DFT results

D-type Er<sub>2</sub>S<sub>3</sub> was studied in B3LYP, where its a-axis lattice constant equals 10.175 Å, its unit cell dimension b equals 4.039 Å, its cell length c equals 17.770 Å and its ∠(a, c) equals 98.59 deg.
Within revPBE, LiAlO2 (P41212) is found to have an a-axis lattice constant of 5.270 Å and a cell length c of 6.355 Å. In the lab, it shows a = 5.169, c = 6.268 Å (γ, tetragonal).
Within GGA-PBEsol, monoclinic CuP<sub>2</sub> (P2<sub>1</sub>/c) is found to have an a-axis lattice constant of 5.743 Å, a unit cell dimension b of 4.763 Å, a cell length c of 7.434 Å and a ∠(a, c) of 112.84 deg. When it is measured, a = 5.8, b = 4.806, c = 7.526 Å (X-ray diffraction, on the paper's own axes).
D022 Pt<sub>3</sub>V (I4/mmm) was studied in HSEsol, where its a-axis lattice constant equals 3.844 Å and its cell length c equals 7.813 Å. In experiments on Pt3V (I4/mmm), a = 3.846, c = 7.796 Å.
Within MS2, LaVI5O16 (P21/c) is found to have an a-axis lattice constant of 7.460 Å, a unit cell dimension b of 18.042 Å, a cell length c of 12.647 Å and a ∠(a, c) of 124.08 deg.
Within HSE06+D3, X2-Y2SiO5 (C2/c) is found to have an a-axis lattice constant of 14.318 Å, a unit cell dimension b of 6.670 Å, a cell length c of 10.318 Å and a ∠(a, c) of 122.20 deg. Measurements on it find a = 14.406, b = 6.728, c = 10.421 Å (diffraction, on the paper's own axes).
Within LAK, U3Si (I4/mcm) is found to have an a-axis lattice constant of 6.287 Å and a cell length c of 8.731 Å. Experimentally, it has a = 6.017, c = 8.679 Å (body-centered tetragonal, X-ray diffraction).
Within r2SCAN+rVV10, spinel MnCr2S4 (Fd-3m) is found to have an a-axis lattice constant of 10.065 Å. Measurements on it find a = 10.07 Å (spinel).
Within HSEsol, orthorhombic LaRh (Cmcm) is found to have an a-axis lattice constant of 3.932 Å, a unit cell dimension b of 11.193 Å and a cell length c of 4.127 Å.
rhombohedral Na<sub>2</sub>O<sub>11</sub>Ta<sub>4</sub> (R-3c) was studied in BLYP, where its a-axis lattice constant equals 6.332 Å and its cell length c equals 37.224 Å. When it is measured, a = 6.208, c = 36.659 Å (hexagonal).
Within SCAN, monoclinic In<sub>2</sub>Li<sub>2</sub>Se<sub>6</sub>Si (Cc) is found to have an a-axis lattice constant of 12.739 Å, a unit cell dimension b of 7.429 Å, a cell length c of 12.681 Å and a ∠(a, c) of 109.75 deg. As measured, it has a = 12.621, b = 7.379, c = 12.58 Å (single crystal, 296 K, single-crystal diffraction, on the paper's own axes).
orthorhombic perovskite GaLaO<sub>3</sub> was studied in revPBE+D3, where its a-axis lattice constant equals 5.538 Å, its unit cell dimension b equals 7.823 Å and its cell length c equals 5.532 Å. In the lab, it shows a = 3.875 Å (perovskite, on the paper's own axes).
Within revTPSS, rhombohedral CCoO<sub>3</sub> (R-3c) is found to have an a-axis lattice constant of 4.675 Å and a cell length c of 14.779 Å. When it is measured, a = 4.658, c = 14.958 Å (calcite type (cobalticalcite), 299 K, X-ray diffraction).
Within r²SCAN, orthorhombic C<sub>6</sub>CrO<sub>6</sub> (Pnma) is found to have an a-axis lattice constant of 11.640 Å, a unit cell dimension b of 11.045 Å and a cell length c of 6.290 Å. As measured, C6CrO6 (Pnma) has a = 11.474, b = 10.894, c = 6.189 Å (11 K, diffraction, on the paper's own axes).
TlTaS3 (Pnma) was studied in rVV10, where its a-axis lattice constant equals 9.336 Å, its unit cell dimension b equals 3.547 Å and its cell length c equals 14.448 Å. Measurements on it find a = 9.228, b = 3.503, c = 14.209 Å (diffraction, on the paper's own axes).
orthorhombic GaLiS<sub>2</sub> (Pna2<sub>1</sub>) was studied in r2SCAN+D4, where its a-axis lattice constant equals 6.502 Å, its unit cell dimension b equals 7.826 Å and its cell length c equals 6.215 Å. As measured, it has a = 6.513, b = 7.863, c = 6.218 Å (orthorhombic Pna21, single crystal, X-ray diffraction, on the paper's own axes).